First-principles data

When Y6AsPTe4 (space group P21/m) (2 + 2 superlattice) is calculated with MACE-MPA-0 (machine-learned potential), the bulk modulus is 65 GPa.

We ran HSE06 hybrid DFT on Pt3Cu2 (space group R-3m, No. 166) and found that its formation energy is -0.10 eV/atom.

When ordered Sc0.5In0.5N (space group P-42_1m, No. 113) (2 + 2 superlattice) is calculated with GGA-PBEsol (remark: doubtful), the hole mass (harmonic mean over directions) is 1.740 m_e.

When Cr3Si-type Nb3Sb is calculated with HSE06 hybrid DFT, the density of states within about 0.4 eV of the Fermi level is 0.425 states/eV per atom.

We ran PBEsol+DMFT on cupric oxide (CuO) (space group P4_2/mmc, No. 131) and found that its largest lasting moment of a d shell in the paramagnet is 0.830 μB and its largest instantaneous moment of a d shell is 0.936 μB.

We ran WC on Li2RuIrNi2Ga2 (space group P-4m2, No. 115) (1 + 1 superlattice) and found that its density of states within about 0.4 eV of the Fermi level is 0.691 states/eV per atom.

We ran HSE06 hybrid DFT on Ca2ZnCdP2 (space group Cm) (1 + 1 superlattice) and found that its volume is 22.9 Å³/atom.

We ran rev-vdW-DF2 on a sheet of Po2Bi2S (two layers, parallel, Po over Po) and found that its binding energy of the two layers is 0.207 J/m².

We ran SOGGA on AlGaTe3 (space group Imm2, No. 44) (1 + 1 superlattice) and found that its formation energy is -0.25 eV/atom.

We ran GGA-PBEsol on CoCuF4 (space group P-421m) (2 + 2 superlattice) and found that its net magnetic moment is 0.67 μB/atom.

When aluminum telluride (Al2Te3) (space group I4_1md, No. 109) is calculated with vdW-DF2, the mean electron effective mass is 0.39 m_e.

When La2AuZnSiGe (space group P3m1, No. 156) (2 + 2 superlattice) is calculated with SOGGA, the calculated band gap is 0.00 eV.

When ZrNi2SiGe (space group I4mm, No. 107) (3 + 3 superlattice) is calculated with SevenNet-l3i5 (machine-learned potential), the volume is 14.5 Å³/atom.

When CsCN (space group R3m) is calculated with SevenNet-l3i5 (machine-learned potential), the volume is 26.1 Å³/atom.

When CoNiPt2 (space group Pmmm) (2 + 2 superlattice) is calculated with GGA-PBEsol, the net magnetic moment is 0.82 μB/atom.

When D019 Ni3Sn is calculated with r2SCAN-L (remark: doubtful: it includes the strain energy of another functional's geometry), the formation energy is -0.14 eV/atom. As measured, Ni3Sn (P63/mmc) has a formation enthalpy of -93.8 kJ/mol, or -0.243 eV per atom.